Calculated properties

Ba2ZnAsBi (Ima2, no. 46), +0.8% strain applied along the [100] axis by PBE -> lattice parameter a 6.985 angstrom, lattice parameter b 7.150 angstrom, c 14.03 angstrom, calculated density 5.912 g/cc, average nearest-neighbour interatomic distance 2.973 angstrom, shortest Bi nearest-neighbour distance 2.911 angstrom
HfTi2VO8 (Cmmm) by PBE -> maximum site-projected spin moment 0.727 μ_B
Cs3TiF7 (P4/mbm, no. 127), under biaxial strain of -1.2% in the (001) plane by PBE (remark: doubtful) -> electron band mass 8.75 m_0
AlBN2 (P-6m2) by PBE+D3 -> V/N 12.3 Å³/atom
ZnSiN2 (P3m1, no. 156), uniaxial [0001] strain of +1%, laterally clamped by PBE -> calculated direct gap Eg,dir 0.642 eV
Mg2ZnO3 (P-3m1, no. 164), (11-20) biaxial strain, ε∥ = +1%, ε⊥ = 0 by PBEsol+D3 -> electron band mass 0.30 m_0
ordered Hf0.5Zr0.5N (P-3m1, no. 164), P-3m1-ordered, unlike-pair fraction 38% by PBE -> calculated density 10.38 g/cc, average nearest-neighbour interatomic distance 2.278 angstrom, lattice parameter a 3.171 angstrom, c 21.88 angstrom
anatase TiO2, uniaxial [110] strain of +1%, laterally clamped by GW (G0W0@PBEsol) -> calculated band gap 3.57 eV [measured: unstrained TiO2 (anatase, I41/amd): band gap = 3.2 eV]
ReMn5Pt2 (P4/mmm, no. 123), under biaxial strain of +1.5% in the (001) plane by PBE -> strain component in the direction normal to (001) -0.908 %
ordered InP0.5As0.5 (Pm, no. 6), Pm-ordered, unlike-pair fraction 56% by PBEsol -> formation energy per atom -0.21 eV/atom
monoclinic NaOH (P21/m) by GW (G0W0@PBE) -> calculated band gap 5.93 eV
Ni2InSb (P21, no. 4), at 12 gigapascals by PBEsol -> lattice parameter a 4.825 angstrom, lattice parameter b 4.932 angstrom, c 4.954 angstrom, calculated density 10.01 g/cc, average nearest-neighbour interatomic distance 2.518 angstrom, shortest Sb nearest-neighbour distance 2.483 angstrom